compound	symmetry	system	functional	remark	result	experiment
Mg4RbSb3	P4/mmm	[001] axis strained uniaxially by -1%	r2SCAN+D4	-	electron effective mass m* 0.37 m0	-
PtTiZrHfS8	P2/m	-	r2SCAN+rVV10	-	ΔHf -1.4 eV per atom	-
MnSn2	P4/mmm	-	PET-OMat-S (machine-learned potential)	not the ground state	c44 8.53 GPa; Poisson's ratio from the Hill-averaged bulk and shear moduli 0.285; polycrystalline longitudinal sound velocity 2.669 km s⁻¹; polycrystalline shear wave velocity 1.463 km s⁻¹; elastic Debye temperature θD 170.0 K	-
Cs2MnI6	Fm-3m	-	PBEsol	-	ΔHf -1.1 eV per atom	-
ZrVMoGa4	I-4m2	-	HSE06	-	calculated E_gap 0.0 eV	-
SnNb5	Cmmm	-	r2SCAN	-	volume per atom 19 Å³ per atom	-
C4HClN2S2	P21/c	-	HSE06+D3(BJ)	-	calculated smallest direct gap 2.465 eV	-
CuRbF6	R-3	using the CsCuF6 cell parameters	HSE06	-	c44 4.02 GPa; Poisson's ratio from the Hill-averaged bulk and shear moduli 0.305; polycrystalline longitudinal sound velocity 1.639 km s⁻¹; polycrystalline shear wave velocity 0.869 km s⁻¹; elastic Debye temperature θD 110.3 K	-
NaBaAs	P-62m	-	MS-B86bl	-	electron effective mass m* 0.22 m0	-
Al6Ga2Mn	P-62m	[0001] axis strained uniaxially by -1%	HSE06	-	density of electronic states g(E) within roughly 0.2 eV on either side of the Fermi level 0.216 states/eV per atom; strain energy per atom 0.692 meV/atom; uniaxial stress (tension positive) -1.434 GPa	-
Lu2AsTe	P63/mmc	-	HSE06	-	density of electronic states g(E) within roughly 0.4 eV on either side of the Fermi level 0.336 states/eV per atom	-
Mn2Sc	Fd-3m	using the ScOs2 cell parameters	MACE-MPA-0 (machine-learned potential)	-	bulk modulus 36 GPa	-
Cd3Pb2SeTe4	Cm	-	M06-SX	-	calculated E_gap 1.7 eV	-
ReLi2Br6	P-31m	-	r2SCAN+rVV10	not the ground state	c44 3.70 GPa; maximum local spin moment 2.199 μB; Poisson's ratio from the Hill-averaged bulk and shear moduli 0.267	-
MoPtO4	Pnc2	-	r2SCAN	doubtful: the average over energy may be far from the value at the Fermi level itself, and can even change the other way	density of electronic states g(E) within roughly 0.4 eV on either side of the Fermi level 0.304 states/eV per atom	-
ordered In0.5Ga0.5Se	P42/m	-	rSCAN	-	electron effective mass m* 0.34 m0	-
MnO	R3m	-	r2SCAN	not the ground state	density of electronic states g(E) within roughly 0.2 eV on either side of the Fermi level 0.052 states/eV per atom; spin polarization near the Fermi level 100 %; maximum local spin moment 4.498 μB	MnO (rocksalt with rhombohedral distortion below the Neel temperature, Fm-3m): ordered moment = 4.892 μB (for Mn)
AlZnMg2	Amm2	-	r2SCAN	-	density of electronic states g(E) within roughly 0.2 eV on either side of the Fermi level 0.352 states/eV per atom; ⟨vF⟩ 9.581 10⁵ m/s; energy difference ΔE with respect to the P63/mmc phase -67.91 meV/atom	-
C2H10N2O5	P21212	at 8 GPa	TASK	-	electron effective mass m* 1.80 m0	-
SrSe4	C2/c	-	PBEsol	-	density ρ 5.270 g/cm3; mean nearest-neighbor separation 2.624 angstrom; unit-cell edge length a 5.965 angstrom; b 11.00 angstrom; unit cell dimension c 7.764 angstrom; conventional unit cell angle β 93.65 deg	-
MnMoAs	P42/mmc	-	PBEsol	-	volume per atom 15 Å³ per atom	-
GeH3Cl	Cmc21	-	r2SCAN+D3(BJ)	-	calculated E_gap 5.2 eV	-
Al2In2NAs3	P3m1	using the In2Ga2NAs3 cell parameters	PBEsol	-	589 nm reflectivity 33.27 %; RI at 589 nm 3.652; 589 nm extinction coefficient 0.498; RI at 193 nm 1.313; 193 nm extinction coefficient 2.426	-
Al2Mg3P4	C2/c	under an applied pressure of 6 GPa	PBEsol	-	E_onset (α = 10 μm⁻¹) 2.525 eV; 589 nm reflectivity 35.62 %; RI at 589 nm 3.955; 589 nm extinction coefficient 0.139; RI at 193 nm 1.191; 193 nm extinction coefficient 2.833	-